Task: estimate the SevenNet-l3i5 (machine-learned potential) result for Zr$_{3}$O (P6$_{3}$22).
Answer: volume 18.2 Å³ per atom
Experiment gives Zr3O (R-3c) a volume of 17.83 Å³/atom (diffraction).

Q: What does BLYP give for Ti$_{2}$PbSrO$_{6}$ (Amm2) (remark: doubtful)?
A: The electron effective mass is 0.76 electron masses.

Q: What does PBE give for Sc6InN7 (Immm)?
A: The volume is 11.8 Å³ per atom.

Task: estimate the HSE06 result for BaMoP2O8 (C2/m).
Answer: magnetic moment 0.17 μB per atom

Q: What does PBEsol give for AlGaSb$_{2}$ (P$\bar{4}$m2)?
A: The formation energy is -0.12 eV per atom.

Task: estimate the PBE result for Ni$_{4}$Si$_{3}$Ge (Pm).
Answer: shortest distance from Si to its first shell of neighbours 2.280 Å and longest distance from Si to its first shell of neighbours 2.750 Å

Q: What does PBEsol give for MgInAlO4 (R3m) (at 3 GPa)?
A: The change in volume is -1.712 %.

Task: estimate the r2SCAN result for fcc Fe (Fm$\bar{3}$m) (remark: not the ground state).
Answer: density of states at the Fermi level 0.764 states/eV per atom, mean Fermi velocity 4.653 10⁵ m/s, spin polarisation near the Fermi level -65.75 % and largest spin moment on one atom 2.951 μB
In the lab, Fe (Fm-3m) shows an ordered moment of 0.7 μB (fcc, for Fe, metastable fcc phase).

Task: estimate the PBE result for α-NaOH (uniaxial strain ∥ [100]: -0.5%).
Answer: volume 11.3 Å³ per atom
In the lab, unstrained NaOH (P21/m) shows a volume of 10.98 Å³/atom (diffraction).

Q: What does LDA give for SnNiCoSi (P4mm) (-1.5% isotropic strain within the (001) plane)?
A: The lattice constant a is 3.158 Å, the lattice constant c is 5.269 Å, the density is 8.357 g/cm³, the mean distance to the nearest neighbour is 2.322 Å, the shortest distance from Sn to its first shell of neighbours is 2.510 Å and the longest distance from Sn to its first shell of neighbours is 3.158 Å.

Q: What does SevenNet-0 (machine-learned potential) give for Fe$_{3}$MnNi$_{4}$ (I4/mmm)?
A: The volume is 11.5 Å³ per atom.

Task: estimate the PET-OMAD-S (machine-learned potential) result for defect chalcopyrite Ga$_{2}$CdSe$_{4}$ (I$\bar{4}$) (+3% isotropic strain within the (001) plane).
Answer: energy relative to the unstrained cell 5.443 meV/atom and mean in-plane stress, positive in tension 1.121 GPa

Task: estimate the PBEsol result for SnSi$_{3}$ (R3m) (uniaxial ε_[11$\bar{2}$0] = +1.5%, ε$_{⊥}$ = 0).
Answer: lowest optical phonon at the zone centre (negative if imaginary) 73.45 cm⁻¹

Q: What does PBEsol give for Cu$_{3}$LaBa$_{2}$O$_{7}$ (Pmmm) (+3% isotropic strain within the (001) plane)?
A: The lattice constant a is 3.986 Å, the lattice constant b is 4.033 Å, the lattice constant c is 11.39 Å, the density is 6.492 g/cm³, the mean distance to the nearest neighbour is 2.141 Å and the shortest distance from Cu to its first shell of neighbours is 1.840 Å.
As measured, Cu3LaBa2O7 (Pmmm) has a = 3.897, b = 3.934, c = 11.791 Å (X-ray powder diffraction, on the paper's own axes).

Q: What does LDA give for Co4HfNbSi4 (Cmmm) (+1.6% biaxial strain in the (010) plane)?
A: The volume is 12.7 Å³ per atom.

Q: What does rev-vdW-DF2 give for a freestanding sheet of WCu$_{2}$S$_{4}$ (under an in-plane biaxial strain of +4%)?
A: The energy relative to the unstrained cell is 23.25 meV/atom and the mean in-plane stress, positive in tension is 2.015 N/m.

Q: What does r2SCAN give for a sheet of GeSe (remark: doubtful: it relaxed to a cell whose proportions differ from the given one's by over 8%)?
A: The lowest optical phonon at the zone centre (negative if imaginary) is 69.05 cm⁻¹.

Q: What does SevenNet-l3i5+D3(BJ) (machine-learned potential) give for KLiSbNbO$_{6}$ (R3)?
A: The lowest optical phonon at the zone centre (negative if imaginary) is 100.4 cm⁻¹.

Q: What does GFN1-xTB (tight binding) give for SnSi4C5 (Imm2) (-1% biaxial strain in the (001) plane)?
A: The computed band gap is 1.75 eV.

Q: What does r2SCAN give for PtHg2 (P4/mmm) (-3% uniaxial strain along [110])?
A: The lowest optical phonon at the zone centre (negative if imaginary) is 49.10 cm⁻¹.

Task: estimate the r²SCAN+D3(BJ) result for trigonal Se (at 1 gigapascals).
Answer: computed smallest direct gap 1.022 eV
In the lab, Se (P3221) at ambient pressure shows a smallest direct gap of 1.95 eV (at an unstated temperature).

Q: What does PBE give for MgO$_{2}$ (Fm$\bar{3}$m)?
A: The formation energy is -1.04 eV per atom.
As measured, MgO2 (Pa-3) has a formation enthalpy of -622 kJ/mol, or -2.15 eV/atom (298 K).

Task: estimate the PET-OMAD-S (machine-learned potential) result for TaMoN2 (P3m1) (remark: without LO-TO splitting).
Answer: highest zone-center phonon 619 cm⁻¹

Q: What does PBE give for Ti$_{2}$ZrN$_{3}$ (I4/mmm)?
A: The density of states within about 0.2 eV of the Fermi level is 0.376 states/eV per atom.